Computed values

| compound | symmetry | case | functional | result | observed |
|---|---|---|---|---|---|
| HfZr5N6 | C2/m | (010) surface, 14.5 Å film | DFT (PBE) | density of states within about 0.2 eV of the Fermi level 0.363 states/eV per atom | - |
| orthorhombic S3Sb4Se3 | Pmn21, orthorhombic | 2D form, thickness of 2 layers | HSE06@PBE | calculated band gap 1.40 eV | S3Sb4Se3 (alloy, Pnma): band gap = 1.33 eV (nanostructure, optical absorption) |